With r²SCAN, we obtain for wolframite-type indium orthovanadate a V/N of 11 Å³ per atom. When InVO4 (Cmcm) is measured, the volume is 13.53 Å³/atom (diffraction).